Computed values

[SevenNet-0 (machine-learned potential)] trigonal ordered Mg0.5Zn0.5O (P3m1): atomic volume = 12.3 Å³ per atom
[DFT-r2SCAN] hexagonal Sc3RuCoGa4 (P-6), ε_biax = -0.8% in the (0001) plane: atomic volume = 16.2 Å³ per atom
[r2SCAN+D3(BJ)] orthorhombic C6H13ClN2 (Cmc21), at 2 GPa: atomic volume = 7.2 Å³ per atom; vs expt.: C6H13ClN2 (Cmc21) at ambient pressure: volume = 8.63 Å³/atom (295 K, diffraction)
[PET-OMat-S (machine-learned potential)] tetragonal cerium disilicide (I41/amd): atomic volume = 19.7 Å³ per atom